First-principles data

* Ag<sub>3</sub>O<sub>4</sub> (silver oxide) in P2<sub>1</sub>/c: r²SCAN (remark: the magnetic order is undecided) maximum local moment m<sub>max</sub> 0.12 Bohr magnetons, saturation magnetic polarisation J<sub>s</sub> 0.08 T, absolute value of the spin polarization at E<sub>F</sub> 19 %, FM stabilisation energy against the most favourable competing order 3 meV per magnetic atom
* Na5Lu3Fe2O10 in C2/m: r²SCAN+U (remark: the magnetic order is undecided) maximum local moment m<sub>max</sub> 3.99 Bohr magnetons, saturation magnetic polarisation J<sub>s</sub> 0.48 T, FM stabilisation energy against the most favourable competing order 0.0 meV per magnetic atom
* KCrSe<sub>2</sub> (potassium chromium selenide) in Fd-3m: r²SCAN maximum local moment m<sub>max</sub> 3.12 Bohr magnetons, saturation magnetic polarisation J<sub>s</sub> 0.38 T, FM stabilisation energy against the most favourable competing order 37 meV per magnetic atom [experiment: KCrSe2 (R-3m): saturation moment per atom 0.6825 μB (in a saturating field, 2 K, vibrating-sample magnetometry)]
* TaFe<sub>3</sub>B<sub>2</sub> (tantalum iron boride) in P6/mmm: r²SCAN maximum local moment m<sub>max</sub> 1.86 Bohr magnetons, saturation magnetic polarisation J<sub>s</sub> 0.00 T, absolute value of the spin polarization at E<sub>F</sub> 0.0 %, FM stabilisation energy against the most favourable competing order -4 meV per magnetic atom
* UOs<sub>2</sub>Be<sub>2</sub> intermetallic in I4/mmm: r²SCAN maximum local moment m<sub>max</sub> 1.96 Bohr magnetons, saturation magnetic polarisation J<sub>s</sub> 0.29 T, absolute value of the spin polarization at E<sub>F</sub> 67 %, FM stabilisation energy against the most favourable competing order 5 meV per magnetic atom
* Mn<sub>2</sub>SiTe<sub>4</sub> in P-4m2: r²SCAN+rVV10 maximum local moment m<sub>max</sub> 4.04 Bohr magnetons, saturation magnetic polarisation J<sub>s</sub> 0.00 T, FM stabilisation energy against the most favourable competing order -479 meV per magnetic atom
* Zr<sub>2</sub>CoH<sub>5</sub> (zirconium cobalt hydride) in I4/m: r²SCAN maximum local moment m<sub>max</sub> 1.13 Bohr magnetons, saturation magnetic polarisation J<sub>s</sub> 0.23 T, absolute value of the spin polarization at E<sub>F</sub> 20 %, FM stabilisation energy against the most favourable competing order 25 meV per magnetic atom
* CdMnOF<sub>2</sub> in Cc: r²SCAN+U maximum local moment m<sub>max</sub> 4.10 Bohr magnetons, saturation magnetic polarisation J<sub>s</sub> 0.00 T, FM stabilisation energy against the most favourable competing order -33.1 meV per magnetic atom
* MnCu<sub>4</sub>In intermetallic in F-43m: r²SCAN maximum local moment m<sub>max</sub> 4.21 Bohr magnetons, saturation magnetic polarisation J<sub>s</sub> 0.59 T, absolute value of the spin polarization at E<sub>F</sub> 30 %, FM stabilisation energy against the most favourable competing order 68 meV per magnetic atom [experiment: MnCu4In (P63mc): ordered moment 4.5 μB (for Mn, at 22 K, by neutron diffraction)]
* MnPd<sub>2</sub>O<sub>6</sub> (manganese palladium oxide) in P2/m: r²SCAN+U (remark: the magnetic order is undecided) maximum local moment m<sub>max</sub> 2.75 Bohr magnetons, saturation magnetic polarisation J<sub>s</sub> 0.36 T, FM stabilisation energy against the most favourable competing order 0.0 meV per magnetic atom
* Sr<sub>7</sub>Fe<sub>2</sub>Se<sub>10</sub> (strontium iron selenide) in C2/m: r²SCAN maximum local moment m<sub>max</sub> 3.45 Bohr magnetons, saturation magnetic polarisation J<sub>s</sub> 0.00 T, FM stabilisation energy against the most favourable competing order -192 meV per magnetic atom
* SrMnGa<sub>2</sub>Ge (strontium manganese gallium germanide) in P4/nmm: r²SCAN maximum local moment m<sub>max</sub> 3.90 Bohr magnetons, saturation magnetic polarisation J<sub>s</sub> 0.00 T, absolute value of the spin polarization at E<sub>F</sub> 0.0 %, FM stabilisation energy against the most favourable competing order -231 meV per magnetic atom